When TaReS₂Se₂ (P-6m2, #187) is calculated with LDA, the density of states within about 0.2 eV of the Fermi level is 0.743 states/eV per atom.
When CrMoN2 (Pmm2) (-1% biaxial strain in the (001) plane) is calculated with PBEsol, the density of states within about 0.2 eV of the Fermi level is 0.594 states/eV per atom, the mean Fermi velocity is 3.658 10⁵ m/s, the energy relative to the unstrained cell is 5.021 meV/atom and the mean in-plane stress, positive in tension is -8.730 GPa.
As measured, YAl2 (Fd-3m) at ambient pressure has a melting point of 1758 K. We ran r2SCAN on yttrium dialuminide (YAl₂) (Fd-3m, #227) (at 1 GPa) and found that its density of states within about 0.2 eV of the Fermi level is 0.556 states/eV per atom and its melting point is 1905 K.
When CrMnSe₂ (Imm2, #44) (on the lattice of CrMnTe2) is calculated with PBE, the density of states within about 0.2 eV of the Fermi level is 0.648 states/eV per atom, the spin polarisation near the Fermi level is 20.59 % and the largest spin moment on one atom is 4.295 μB.